Simulation summary

formula	space group	system	functional	remark	result	observed
GeSi₅	P3̄m1	-	GFN1-xTB (tight binding)	without LO-TO splitting	ω_max(Γ) 454 cm^-1	-
Au4In7Sb	Amm2	at 4 GPa	DFT-PBEsol	-	largest Sb–ligand distance in the first coordination shell 2.810 Å; (V − V0)/V0 -4.666 %	-
GaAl₃N₄	P4̄3m	-	rVV10	-	calculated minimum direct energy gap 3.216 eV	Al0.75Ga0.25N (alloy, wurtzite, P63mc): band gap 5.25 eV (film, 300 K, deep-UV photoluminescence)
SbVS4	P3m1	-1% biaxial strain in the (0001) plane	vdW-DF-cx	-	magnetization M 0.2 μ_B/atom	-
InGa₃Al₂P₆	R3	under uniaxial strain of +1% in the [11̄00] direction	DFT-PBEsol	-	directional harmonic mean hole mass ⟨1/mh*⟩⁻¹ 0.292 m_0; energy relative to the unstrained structure 0.750 meV atom⁻¹; uniaxial stress σ (positive in tension) 1.200 GPa	-
KLiTa2Se6	R3	-	DFT-PBE	-	enthalpy of formation -0.8 eV per atom	-
WMo₇	P2/m	biaxial ε∥ = +1.6%, (100) plane	EAM (force field)	-	volume 16 Å³/atom	-
Cd₂HgZn₃S₆	P3m1	-	MACE-MPA-0+D3(BJ) (machine-learned potential)	-	lowest Γ-point phonon frequency excluding acoustic modes (imaginary reported as negative) 20.48 cm^-1	-
Mn₆PbGaC₂	P4/mmm	-	DFT-PBEsol	-	magnetization M 0.9 μ_B/atom	-
InAlPSb	Pmm2	under uniaxial strain of -1% in the [001] direction	DFT-PBEsol	-	lowest Γ-point phonon frequency excluding acoustic modes (imaginary reported as negative) 61.89 cm^-1	-
PbGe₉	Imm2	-	GFN1-xTB (tight binding)	-	D(E) averaged from about 0.2 eV below to about 0.2 eV above EF 0.046 states/eV per atom; arithmetic mean of the Voigt and Reuss shear moduli 28.21 GPa; aggregate Young's modulus Y (VRH) 73.88 GPa	-
Ga₃PSb₂	I4̄m2	lattice parameters set to In₃PSb₂ values	DFT-PBE	-	lowest Γ-point phonon frequency excluding acoustic modes (imaginary reported as negative) 54.13 cm^-1	-
CaGaGeH	P3m1	biaxial ε∥ = +1%, (0001) plane	PET-OMAD-S (machine-learned potential)	without LO-TO splitting	ω_max(Γ) 1185 cm^-1	-
CsMn₂P₂	I4/mmm	-	DFT-PBE	-	volume 22 Å³/atom	volume 23.87 Å³/atom (diffraction)
Zr₂N₂O	I4/mmm	at p = 3 GPa	DFT-PBEsol	-	calculated E_gap 1.6 eV	-
cubic WO₃	-	biaxial ε∥ = +2%, (001) plane	DFT-PBE	-	energy relative to the unstrained structure 20.88 meV atom⁻¹; average in-plane stress (tensile positive) 11.42 GPa	-
Sc₃NSe₃	P6̄2m	under uniaxial strain of +3% in the [112̄0] direction	DFT-PBEsol	-	mean transverse normal strain -0.689 %	-
GeSc2S2Te2	-	sheet	rSCAN	-	calculated E_gap 0.0 eV	-
WZ GaAs	-	-	DFT-PBE	doubtful: it includes the strain energy of another functional's geometry	relative energy vs. the sphalerite-type polymorph 12.96 meV atom⁻¹	-
BiBr₃	-	ultrathin sheet	DFT-PBEsol	-	calculated E_gap 3.0 eV	-
Co₂Ni₂PtSi₃	Pm	-	SevenNet-l3i5 (machine-learned potential)	doubtful: it relaxed to a cell whose proportions differ from the given one's by over 8%	lowest Γ-point phonon frequency excluding acoustic modes (imaginary reported as negative) 71.54 cm^-1	-
BaSrHf₂O₆	Imm2	at p = 20 GPa	DFT-PBEsol	-	volume 13 Å³/atom	-
CuIn	P4/mmm	-	DFT-PBEsol	-	D(E) averaged from about 0.2 eV below to about 0.2 eV above EF 0.359 states/eV per atom; average vF 11.18 10⁵ m/s	-
AlBiO₄	P3₂21	-	SevenNet-l3i5 (machine-learned potential)	-	volume 16 Å³/atom	-
Zr₂PtNiSn₂	R3m	under uniaxial strain of -3% in the [11̄00] direction	DFT-PBE	doubtful	electron effective mass 0.96 m_0	-
beta-SnSe	-	-	rev-vdW-DF2	-	arithmetic mean of the Voigt and Reuss shear moduli 19.17 GPa; aggregate Young's modulus Y (VRH) 48.84 GPa; energy relative to the Pnma phase 4.20 meV atom⁻¹; Poisson's ratio νH in the Hill approximation 0.274	SnSe (Pnma): shear modulus 9.7 GPa (ultrasonic pulse echo); SnSe (α, Pnma): Young's modulus 39 GPa, Poisson's ratio 0.22
TiN	Fm3̄m	lattice parameters set to VN values	DFT-PBEsol	-	elastic stiffness c44 188.0 GPa; Poisson's ratio νH in the Hill approximation 0.258; polycrystalline longitudinal sound velocity 11.39 km/s; speed of sound (shear waves, polycrystal) 6.503 km/s; Debye temperature derived from elastic moduli 1054 K	unstrained TiN (Fm-3m): Poisson's ratio 0.23 (298 K), longitudinal speed of sound 9.4 km/s (Brillouin scattering), transverse speed of sound 5.72 km/s (Brillouin scattering); unstrained TiN (cubic, Fm-3m): C44 163 GPa; unstrained TiN (rock-salt (B1), Fm-3m): Debye temperature 636 K
CuFeP	P6̄2m	-	DFT (LDA)	doubtful: it includes the strain energy of another functional's geometry	enthalpy of formation -0.1 eV per atom	-
ScInN₂	P4/mmm	-	DFT-PBEsol	-	calculated E_gap 0.6 eV	-
BaCaTi₂O₆	Pmm2	-	rSCAN	-	calculated E_gap 2.6 eV	-
orthorhombic PtSi	-	under uniaxial strain of +1% in the [010] direction	revPBE	-	D(E) averaged from about 0.2 eV below to about 0.2 eV above EF 0.226 states/eV per atom	-
Ni₃Cu₃Sn₂	R3m	at p = 1.5 GPa	WC	-	volume 13 Å³/atom	-